DFT results

RbCl2 (C2/m, monoclinic), keeping the CsCl2 lattice by DFT-HSE06 => calculated band gap 4.33 eV
A15 Cr3Pt, at a pressure of 3 GPa by r2SCAN+SOC => volume 12.3 Å³/atom; vs experiment: Cr3Pt (Pm-3n) at ambient pressure: volume = 13.03 Å³/atom (diffraction)
Ba5S4Se (C2/m, monoclinic) by r2SCAN+rVV10 (remark: doubtful: it includes the strain energy of another functional's geometry) => energy of formation -2.47 eV/atom
Ba3La (P4/mmm, tetragonal) by PET-MAD-S 1.6 (machine-learned potential) => bulk modulus 10 GPa
Bi2PS (R-3m) by DFT-r2SCAN (remark: without LO-TO splitting) => top optical phonon 217 cm-1
CdHgTe2 (P3m1, trigonal) by DFT-r2SCAN (remark: without LO-TO splitting) => top optical phonon 139 cm-1
Y2ZrZn (P4mm, tetragonal), keeping the Sc2ZrZn lattice by DFT-PBEsol => density of states within about 0.2 eV of the Fermi level 1.015 states/eV per atom, mean Fermi velocity 2.809 10⁵ m/s, Drude plasma energy (mean over directions) 3.792 eV, Drude plasma energy (in the basal plane) 4.046 eV, Drude plasma energy (along c) 3.222 eV, resistivity times mean free path, ρλ (mean over directions) 11.88 10⁻¹⁶ Ω m²
molybdenum phosphide (P-6m2, hexagonal), +2% biaxial strain in (11-20), no Poisson relaxation by HISS => calculated band gap 0.00 eV; vs experiment: unstrained MoP (P-6m2): band gap = 0 eV (a metal, no gap)